DFT results

formula & symmetry & system & functional & remark & result & measured \\
\hline
HfTi$_3$VN$_5$ & R3m & - & SevenNet-l3i5 (machine-learned potential) & - & ΔH$_f$ -1.60 eV atom⁻¹ & - \\
β-LiVAsO5 & - & +1.5% uniaxial strain along [100], other dimensions held & PBE & - & maximum atom-resolved spin moment 0.958 μ_B; energy difference ΔE with respect to the unstrained lattice 0.349 meV per atom; stress along the uniaxial loading direction (positive for tension) 1.055 GPa & - \\
B2 AlRh & Pm$\bar{3}$m & on the lattice of FeRh & PBE & - & mean magnitude of the group velocity on the Fermi surface 4.826 10⁵ m/s; Hill shear modulus 88.57 GPa; aggregate Young's modulus Y (VRH) 229.9 GPa; elastic tensor component C$_{11}$ 279.9 GPa; elastic tensor component C$_{12}$ 144.7 GPa; elastic tensor component C$_{44}$ 106.1 GPa & - \\
K3NaW2O6 & P-3 & - & optB88-vdW & doubtful & electron effective mass 4.89 m0 & - \\
TiAl2 & Cmmm & - & LDA & - & cell volume per atom 15.2 A^3/atom & volume 16.09 Å³/atom (diffraction) \\
CdMgS$_2$ & P3m1 & - & PET-OMat-S (machine-learned potential) & - & frequency of the lowest Γ-point optical mode (negative values denote imaginary frequencies) 65.06 cm^-1 & - \\
HfTi$_3$O$_8$ & Cmmm & +3% biaxial strain in the (010) plane & GFN1-xTB (tight binding) & - & hole effective mass m$_h$* harmonically averaged over directions 0.815 m0; energy difference ΔE with respect to the unstrained lattice 17.91 meV per atom; mean biaxial stress (tension positive) 9.189 GPa & - \\
HfMn$_2$P & I4$_1$/amd & - & PBE & - & maximum atom-resolved spin moment 0.000 μ_B & - \\
InSc$_3$O$_6$ & R$\bar{3}$ & - & PBEsol & - & cell volume per atom 11.9 A^3/atom & - \\
Sn2GeSiO8 & Cmm2 & - & HSE06@PBE & - & theoretical direct gap E$_g$,dir 3.314 eV & - \\
vanadyl molybdate & - & sheet, -1% uniaxial strain in its plane, at right angles to a shortest lattice vector & r2SCAN & - & CBM depth below vacuum 5.50 eV & - \\
SiGeO$_4$ & P1 & at 2 GPa & r2SCAN & doubtful & hole effective mass m$_h$* harmonically averaged over directions 3.211 m0 & - \\
β-lithium sulfate & P2$_1$/c & -2.25% uniaxial strain along [010] & r²SCAN+D3(BJ) & - & cell volume per atom 11.3 A^3/atom & unstrained Li2SO4 (P21/c): volume 11.70 Å³/atom (diffraction) \\
rock-salt BaTe & Fm-3m & -1.5% uniaxial strain along [111] & PBE+D3(BJ) & - & cell volume per atom 42.2 A^3/atom & unstrained BaTe (Fm-3m): volume 42.62 Å³/atom (diffraction) \\
SnZnO$_2$ & P4mm & - & mBJ & - & hole effective mass m$_h$* harmonically averaged over directions 1.401 m0 & - \\
Cs$_2$SnGeBr$_6$ & P4/mmm & - & PET-MAD-S 1.6 (machine-learned potential) & - & bulk modulus B$_0$ 22 GPa & - \\